{"compound": "RbH₂I", "space_group": "Pmmn", "method": "PBEsol0", "calculated E_gap [eV]": 6.16}
{"compound": "Ca2MnO3", "space_group": "Immm", "method": "r2SCAN", "V/N [Å³/atom]": 12.7}
{"compound": "ScGa₅N₆", "space_group": "P4̄m2", "method": "r2SCAN", "wavenumber of the lowest-lying optical phonon at the Brillouin zone centre (negative if imaginary) [1/cm]": 105.7, "isotropic average of the lattice thermal conductivity tensor at 300 K [W/(m K)]": 80.42, "κ_L perpendicular to c at 300 K [W/(m K)]": 98.56, "κ_L along the c axis at 300 K [W/(m K)]": 44.14, "directionally averaged lattice thermal conductivity at 300 K without isotope scattering [W/(m K)]": 89.48}
{"compound": "Heusler TiFe₂Sn", "space_group": "Fm3̄m", "method": "SevenNet-l3i5 (machine-learned potential)", "V/N [Å³/atom]": 13.8, "experiment": "volume 13.96 Å³/atom (diffraction)"}
{"compound": "Au₂AgZn", "space_group": "P4/mmm", "system": "at 6 GPa", "method": "PET-OMat-S (machine-learned potential)", "remark": "without LO-TO splitting", "highest optical phonon frequency at Γ [1/cm]": 180}
{"compound": "YCuSe2", "space_group": "P2/m", "method": "GW (G0W0 from r2SCAN)", "calculated E_gap [eV]": 1.44}
{"compound": "Y₃LuO₈", "space_group": "Cm", "method": "PBEsol", "formation energy [eV atom⁻¹]": -3.05}
{"compound": "CaNi₂AgZn₂", "space_group": "P3̄m1", "method": "PBEsol+DMFT", "largest long-lived d-shell local moment in the paramagnetic state [Bohr magnetons]": 0.056, "max. d-shell μ_inst [Bohr magnetons]": 0.875, "effective mass enhancement": 1.167}
{"compound": "ZrTaSi", "space_group": "Imma", "method": "HSE06", "calculated E_gap [eV]": 0.00}
{"compound": "AgRuAu₂", "space_group": "I4̄m2", "method": "OFR2", "DOS within ~0.2 eV of E_F [states/eV per atom]": 0.973, "⟨v_F⟩ [10⁵ m/s]": 2.611, "spin polarisation in the vicinity of the Fermi level [%]": -55.59, "largest on-site spin moment [Bohr magnetons]": 1.637}
{"compound": "AlB₄N₅", "space_group": "I4̄m2", "method": "LDA", "formation energy [eV atom⁻¹]": -1.43}
{"compound": "AuAg2Sn2Sb", "space_group": "R-3m", "method": "rMS-RPBEl", "V/N [Å³/atom]": 23.5}